{"compound": "La3CuO2S3", "space_group": "Pnma", "method": "r²SCAN+D4", "calculated E_g^dir [eV]": 1.22}
{"compound": "cubic titanium tetrabromide", "expt.": "formation enthalpy = -616.5 kJ/mol, or -1.278 eV/atom (powder, 298.15 K, calorimetry of the direct reaction of titanium with bromine)", "method": "SCAN", "heat of formation [eV per atom]": -1.34}
{"compound": "Pb (metallic lead)", "space_group": "Fm-3m, #225", "expt.": "C44 = 14.4 GPa (single crystal, 293 K, ultrasonic)", "method": "DFT-HSE06", "stiffness matrix element C33 [GPa]": 54.4, "stiffness matrix element C44 [GPa]": 19.7, "stiffness matrix element C66 [GPa]": 19.7}
{"compound": "CdSiP2", "space_group": "I-42d", "method": "PBE+D3", "remark": "the highest polar mode's", "TO phonon wavenumber at the Brillouin zone centre [cm-1]": 484}
{"compound": "MnCoNiLi3O6", "space_group": "C2, #5", "method": "r²SCANh", "lattice constant a [Å]": 4.939, "unit cell dimension b [Å]": 8.529, "lattice parameter c [Å]": 4.995, "lattice angle β [degrees]": 109.40}
{"compound": "Sc2Co", "space_group": "I4/mcm", "method": "HSEsol", "remark": "in its own antiferromagnetic order", "net magnetic moment μ [Bohr magnetons per atom]": 0.00}
{"compound": "cubic Laves phase Ir2Nd", "expt.": "a = 7.605 Å (C15 Cu2Mg type)", "method": "BLYP", "lattice constant a [Å]": 7.823}
{"compound": "β-sodium ferrite", "expt.": "a = 5.672, b = 7.136, c = 5.377 Å (diffraction, on the paper's own axes)", "method": "DFT-r2SCAN", "lattice constant a [Å]": 5.666, "unit cell dimension b [Å]": 7.049, "lattice parameter c [Å]": 5.367}
{"compound": "InBa3S4Cl", "space_group": "I4/mcm, #140", "expt.": "volume = 27.93 Å³/atom (296 K, diffraction)", "method": "DFT (LDA)", "V/N [Å^3/atom]": 26.1}
{"compound": "spinel zinc manganite", "expt.": "a = 8.092 Å (tetragonally distorted spinel, 298 K, face-centred pseudo-cubic cell)", "method": "revTPSS", "lattice constant a [Å]": 5.715, "lattice parameter c [Å]": 9.287}
{"compound": "Mg2Si", "space_group": "Fm-3m", "expt.": "C44 = 46.4 GPa (300 K)", "method": "MS2", "stiffness matrix element C33 [GPa]": 129, "stiffness matrix element C44 [GPa]": 51.0, "stiffness matrix element C66 [GPa]": 51.0}
{"compound": "alpha-niobium dioxide", "space_group": "I4_1/a, #88", "expt.": "bulk modulus = 234.55 GPa (tetragonal, 298 K, isothermal, Hill average from single-crystal constants, ultrasonic pulse)", "method": "HSE06+D3", "incompressibility [GPa]": 257}
{"compound": "Pb2O3", "space_group": "P21/c", "expt.": "formation enthalpy = -491.7 kJ/mol (298 K)", "method": "DFT-HSE06", "heat of formation [eV per atom]": -0.91}
{"compound": "Au3Tm", "space_group": "Pmmn, #59", "expt.": "volume = 18.83 Å³/atom (diffraction)", "method": "MACE-MPA-0 (a learned potential that was trained on PBE), at its own relaxed structure and not DFT's", "V/N [Å^3/atom]": 19.7}
{"compound": "spessartine (Al2Mn3Si3O12)", "expt.": "bulk modulus = 178.8 GPa (spessartite, garnet, single crystal, 298 K, adiabatic, 95 mol% spessartite)", "method": "PBE+D3", "remark": "D3 may have made this false", "incompressibility [GPa]": 166}
{"compound": "NiYGe3", "space_group": "Cmmm, #65", "method": "BLYP", "heat of formation [eV per atom]": -0.46}
{"compound": "Ni2SiO4", "space_group": "Fd-3m", "expt.": "Ni2SiO4 (Pnma): ordered moment = 2.03 μB (for Ni, 2 K, neutron powder diffraction)", "method": "DFT-PBEsol", "local spin moment on Ni [μ_B]": 1.53}
{"compound": "LaRu4P12", "space_group": "Im-3", "method": "revPBE", "modulus of elasticity in shear (isotropic) [GPa]": 98.1, "effective isotropic Young modulus Y [GPa]": 244, "effective isotropic Poisson ratio": 0.242, "stiffness matrix element C11 [GPa]": 282, "stiffness matrix element C12 [GPa]": 95.2, "stiffness matrix element C13 [GPa]": 95.2}
{"compound": "Cu2NiSn", "space_group": "Fm-3m", "expt.": "Cu2NiSn (alloy, Fm-3m): formation enthalpy = -56.39 kJ/mol (298 K, tin solution drop calorimetry)", "method": "AM05", "heat of formation [eV per atom]": 0.00}
{"compound": "Li2MoO4", "space_group": "R-3", "method": "r²SCANh", "Debye characteristic temperature [K]": 347}
{"compound": "schreibersite (triiron phosphide)", "method": "BLYP", "modulus of elasticity in shear (isotropic) [GPa]": 55.1, "effective isotropic Young modulus Y [GPa]": 148, "effective isotropic Poisson ratio": 0.338, "stiffness matrix element C11 [GPa]": 198, "stiffness matrix element C12 [GPa]": 136, "stiffness matrix element C13 [GPa]": 119}
{"compound": "rock salt manganese monoxide", "expt.": "zone-centre TO phonon = 262 cm⁻¹ (rocksalt, 298 K, IR reflectance)", "method": "DFT-HSE06", "TO phonon wavenumber at the Brillouin zone centre [cm-1]": 247}
{"compound": "B19 PdTi", "space_group": "Pmma, #51", "method": "r²SCAN+D3", "remark": "in its own antiferromagnetic order", "net magnetic moment μ [Bohr magnetons per atom]": 0.00}
{"compound": "gamma-cuprous bromide", "expt.": "C11 = 43.5 GPa, C12 = 34.9 GPa", "method": "DFT-PBE", "modulus of elasticity in shear (isotropic) [GPa]": 12.2, "effective isotropic Young modulus Y [GPa]": 33.5, "effective isotropic Poisson ratio": 0.370, "stiffness matrix element C11 [GPa]": 52.0, "stiffness matrix element C12 [GPa]": 38.5, "stiffness matrix element C13 [GPa]": 38.5}
{"compound": "Ti2InC", "space_group": "P63/mmc", "expt.": "bulk modulus = 148 GPa (211 MAX phase, hexagonal, powder, 300 K, high-pressure synchrotron XRD in DAC)", "method": "PET-OMat, Reuss's bound at 300 K, on a structure that the potential relaxed and DFT didn't", "incompressibility [GPa]": 119}
{"compound": "L12 Cu3Au", "space_group": "Pm-3m", "expt.": "a = 3.753 Å (auricupride, synthetic)", "method": "PBE0", "lattice constant a [Å]": 3.770}
{"compound": "WCl6 (tungsten hexachloride)", "space_group": "R-3, #148", "expt.": "a = 6.1, c = 16.71 Å (α)", "method": "B3LYP", "remark": "it relaxed far from the starting structure", "lattice constant a [Å]": 10.045, "lattice parameter c [Å]": 26.205}
{"compound": "bismutocolumbite (bismuth niobate)", "system": "r2SCAN+rVV10 optimized structure", "method": "DFT-r2SCAN", "remark": "of the electrons alone, at long wavelengths", "optical refractive index": 2.38, "birefringence": 0.0923}
{"compound": "Rh3Th7", "space_group": "P6_3mc, #186", "expt.": "volume = 27.40 Å³/atom (diffraction)", "method": "PET-MAD (a learned potential that was trained on r²SCAN), at its own relaxed structure and not DFT's", "V/N [Å^3/atom]": 27.1}
{"compound": "V2CAs", "space_group": "P6_3/mmc, #194", "method": "r²SCAN+rVV10", "local spin moment on V [μ_B]": 0.00}
{"compound": "TbRbSe2", "space_group": "R-3m, #166", "expt.": "volume = 30.37 Å³/atom (153 K, diffraction)", "method": "AM05", "V/N [Å^3/atom]": 30.3}
{"compound": "sellaite (magnesium fluoride)", "system": "at the r²SCAN equilibrium geometry", "expt.": "bulk modulus = 99.63 GPa (rutile, single crystal, 298 K, isothermal, Hill average from single-crystal constants, ultrasonic pulse)", "method": "RPA", "incompressibility [GPa]": 102}